Compound; Symmetry; Case; Functional; Remark; Result; expt.
ordered InTe0.25Se0.25S0.5; R3m; +2.25% shear, axes [1-100] and [0001]; DFT (LDA); -; "strain energy per atom 0.487 meV per atom; shear stress component 0.238 GPa"; -
orthorhombic tridymite (silica); C222_1; -; HSE06@PBE; -; theoretical energy band gap 7.33 eV; SiO2 (quartz, P3121): band gap 9.0 eV (approximate)
ordered W0.25Mo0.75; Pmma; -; PET-MAD-S 1.6 (machine-learned potential); -; lowest Γ-point phonon frequency excluding acoustic modes (imaginary reported as negative) 93.49 cm^-1; -
CaWO3; Pm-3m; -; DFT-r2SCAN; -; "Hill-averaged Poisson ratio 0.381; longitudinal sound velocity v_l (polycrystalline) 6.300 km s⁻¹; polycrystalline transverse sound velocity 2.766 km s⁻¹; θ_D from elastic constants 402.5 K"; -
Pb3SSe2; P-3m1; -; DFT-PBEsol; -; "shear modulus (VRH average) 31.10 GPa; isotropic Young's modulus in the Voigt–Reuss–Hill (VRH) scheme 78.70 GPa; stiffness matrix element C11 95.46 GPa; stiffness matrix element C12 28.82 GPa; stiffness matrix element C13 43.59 GPa"; -
2H delafossite copper indium oxide; -; -; DFT-PBE; -; cell volume per atom 14.2 Å³/atom; CuInO2 (R-3m): volume 13.60 Å³/atom (diffraction)
BaReSbBi; I4/mmm; -; DFT-PBE; doubtful: it includes the strain energy of another functional's geometry; ΔH_f 0.05 eV/atom; -
gallium arsenide; Fm-3m; at the lattice parameters of InAs; GFN1-xTB (tight binding); -; "shear modulus (VRH average) 21.11 GPa; isotropic Young's modulus in the Voigt–Reuss–Hill (VRH) scheme 57.55 GPa; stiffness matrix element C11 117.8 GPa; stiffness matrix element C12 46.27 GPa; stiffness matrix element C44 14.61 GPa; Hill-averaged Poisson ratio 0.363"; "unstrained GaAs (F-43m): shear modulus 46.6 GPa, Young's modulus 123 GPa; unstrained GaAs (sphalerite, F-43m): Poisson's ratio 0.29"
ordered In0.5Ga0.5Se0.5Te0.5; P-6m2; -; PBE+D3(BJ); doubtful: the gap is so narrow that the bands may be inverted; electron effective mass m* 0.06 m0; -
CaY2SnS6; P-6m2; -; PET-OMat-S (machine-learned potential); -; ΔH_f -1.37 eV/atom; -
tetragonal BaO2; I4/mmm; -1% uniaxial strain along [100]; optB88-vdW; -; theoretical energy band gap 2.47 eV; -
GeBi2STe3; -; two-dimensional (2D) nanosheet; RPBE; doubtful; VBM depth below vacuum 5.12 eV; -
RhCu; P-6m2; (0001)-plane biaxial strain: +1%; revPBE; -; "N(E) within ~0.2 eV of E_F 1.329 states/eV per atom; average Fermi velocity 2.825 10⁵ m/s; spin polarization around the Fermi energy -19.22 %; maximum spin magnetic moment on a single atom 0.277 Bohr magnetons"; -
Na2HI; P4/mmm; at p = 1 GPa; DFT-PBE; -; electron effective mass m* 0.45 m0; -
ordered Ba0.5Ca0.5HfO3; Fm-3m; -; SevenNet-0 (machine-learned potential); -; "shear modulus (VRH average) 97.27 GPa; isotropic Young's modulus in the Voigt–Reuss–Hill (VRH) scheme 244.0 GPa; stiffness matrix element C11 326.4 GPa; stiffness matrix element C12 85.25 GPa; stiffness matrix element C44 84.21 GPa; Hill-averaged Poisson ratio 0.255"; -
SnSi6Ge7; R3; -; GFN1-xTB (tight binding); -; "hole effective mass (harmonic mean over directions) 0.180 m0; shear modulus (VRH average) 37.15 GPa; isotropic Young's modulus in the Voigt–Reuss–Hill (VRH) scheme 95.89 GPa; stiffness matrix element C11 130.8 GPa; stiffness matrix element C12 51.98 GPa"; -